Computed values

According to GGA-PBE, D022 TaAl3 in I4/mmm has a density of states within about 0.4 eV of the Fermi level of 0.193 states/eV per atom.

According to PET-OMAD-S (machine-learned potential), Cd₃ZnTe₂Se₂ in No. 35 has a shear modulus (Hill average) of 16.22 GPa, a Young's modulus (Hill average) of 43.68 GPa, a highest zone-centre vibration of the computed cell of 186.4 cm⁻¹, an energy of mixing from Cd3ZnTe4 and Cd3ZnSe4 in the P-43m structure of 15.82 meV/atom, a Poisson's ratio (Hill average) of 0.346 and a longitudinal speed of sound in a polycrystal of 3.466 km/s.

At the GGA-PBE level, a neutral Br interstitial in CsBr in I4/mmm (under -1.5% of biaxial strain in the (001) plane, 32-atom cell, Br-rich) shows a formation energy of 1.19 eV.

According to GGA-PBEsol, a 2D sheet of Sn₄S₃O has an ionization energy of 4.91 eV.

At the rSCAN level, Pb₂ZnO₃ in No. 99 shows a calculated widest gap near the Fermi level of 1.876 eV and a calculated gap between filled and empty levels of 1.876 eV.

According to GGA-PBEsol, the (112̄0) facet of InGaBAs₃ in No. 156 (3.9 Å slab) has a mean distance to the nearest neighbour of 2.242 Å, a distance between the film's outermost nuclei of 2.990 Å and a shortest distance between two atoms of 1.982 Å.

According to rVV10, rhombohedral molybdenum disulfide has a volume of 18.4 Å³/atom. Experimentally, MoS2 (R3m) has a volume of 17.73 Å³/atom (diffraction).

At the DFT-LDA level, TiNbRu2 in P4/mmm shows a density of states within about 0.4 eV of the Fermi level of 0.830 states/eV per atom.

At the HSE06@PBE level, a (100) film of GaAl2As3 (about 8 Å thick ({110} on the underlying cubic axes), with Sb for the outermost As) shows a calculated smallest direct gap of 1.555 eV.

According to PBE+D3(BJ), the (11-20) surface of Cd2SSe in P3m1 (4.3 Å film) (remark: doubtful: it includes the strain energy of another functional's geometry) has a surface energy of 0.39 J/m2.

According to HSE06@PBE, the (110) surface of monoclinic GaAlO3 in C2/m (11.6 Å film) has an ionization energy of 7.24 eV.

At the GGA-PBE level, the (110) surface of Sc3Y2N5 in I4/mmm (9.4 Å film) shows an electron affinity of 3.07 eV.